First-principles data

With r²SCAN+D3(BJ), we obtain for the Cl_S defect (site 1 of 3) in Ta4MoS3Se7 [No. 8] (1 of 9 replaced) a lattice constant a of 5.850 Å, a lattice constant b of 3.378 Å, a lattice constant c of 31.76 Å, a mean distance from the doped site to its 3 nearest neighbours of 2.573 Å and a change in volume per atom of 0.077 %.
Calculations on the Th_i^0 defect in ThPt4Ge12 [No. 204] (34-site supercell) with r2SCAN yield a largest shift of a host atom of 1.506 Å.
With MEAM (force field), we obtain for Pt5Ni4 [No. 12] a bulk modulus of 239 GPa.
Measurements on AgHgPS4 (Pc) find a band gap of 2.63 eV (optical band gap). Calculations on AgHgPS4 [No. 7] with PBE0 yield a computed widest gap near the Fermi level of 3.226 eV and a computed gap between filled and empty levels of 3.226 eV.
Calculations on the Va_Ta^0 defect (8-fold site) in Ta4Mo3 [No. 139] (supercell size: 35 atoms, chemical potential limit: Mo-rich) with PET-MAD-S 1.6 (machine-learned potential) yield a defect formation energy of 4.98 eV.
With PBEsol, we obtain for the Sn_In defect (site 1 of 5) in In5GaP4Sb2 [No. 6] (1 of 10 replaced) (remark: doubtful) a substitution energy of 0.79 eV.
With LDA, we obtain for an InAuCuBi(11-20) slab [No. 156] (6.5 Å thick layer) a work function of 4.69 eV.
Calculations on the (100) surface of CaPdPtGe2 [I-4m2] (8.6 Å film) with r²SCAN+SOC yield a work function of 4.02 eV.
With mBEEF, we obtain for As substituting for S (next to 3 Cd and 3 Pb) in Pb3CdS2Se2 [R3m] (1 in 8) (remark: doubtful: the moment doesn't fit the electron count, so bands are partly filled on this k-mesh) a net spin moment of the cell of 0.855 μB and a largest spin moment on one atom of 0.165 μB.
Calculations on MgLaRhGe2 [I-4m2] with r2SCAN yield a lattice constant a of 4.208 Å, a lattice constant c of 11.18 Å, a density of 6.900 g/cm³, a mean distance to the nearest neighbour of 2.706 Å and a shortest distance between two atoms of 2.552 Å.
With HSE06, we obtain for the In_Cr defect in Cu3Au-type CrPt3 (1 of 8 replaced) a density of states within about 0.4 eV of the Fermi level of 0.727 states/eV per atom, a spin polarisation near the Fermi level of 29.95 % and a largest spin moment on one atom of 3.482 μB.
Calculations on the C_N defect (next to 1 Hf, 1 Ti and 4 Zr) in Hf2ZrTiN4 [No. 99] (1 of 16 replaced) with r2SCAN yield a substitution energy of 1.52 eV.
Calculations on a Na2Li2IrO4(001) slab [No. 12] (12.0 Å thick layer) with HSE06 (remark: doubtful: a missing or small moment may come from starting with too little spin, or none) yield a largest spin moment on one atom of 0.000 μB.
With HISS+SOC, we obtain for an In2Ga4As3Sb3(10-10) slab [No. 157] (12.7 Å thick layer) a computed smallest direct gap of 1.303 eV.
With HSE06, we obtain for Ag3AsS4 (silver thioarsenate) [No. 31] a computed band gap of 1.64 eV.
With HSE06, we obtain for a film with its surfaces parallel to the (100) planes of Ba3Pd7In2 (≈14-Å-thick layer with the outermost In substituted by Al, indices in the ordered crystal's lattice basis) a computed band gap of 0.00 eV.